MACE-MPA-0 (machine-learned potential) run on fcc In finished: V/N = 27.2 Å³ per atom; vs experiment: In (I4/mmm): volume = 26.14 Å³/atom (diffraction)
r²SCAN+D3(BJ) run on ordered Al0.25In0.75Se (P1), nanosheet, 1L nanosheet (remark: doubtful) finished: electron affinity (EA) = 3.60 eV
DFT (PBEsol) run on CdSnAs2 (cadmium tin arsenide) (R-3m), gallium incorporated on the tin sublattice, 1-in-7 replacement finished: a-axis length = 3.953 Å, cell length c = 19.53 Å, mean distance between the dopant and its 6 nearest neighbours = 2.666 Å, ΔV/V (per-atom volumes) = -1.401 %
DFT (r2SCAN) run on Ti7C3N4 (R3m), zirconium incorporated on the titanium sublattice (site 6 of 7), dopant: Zr, 4.76% finished: density of states within about 0.4 eV of the Fermi energy = 0.299 states/eV per atom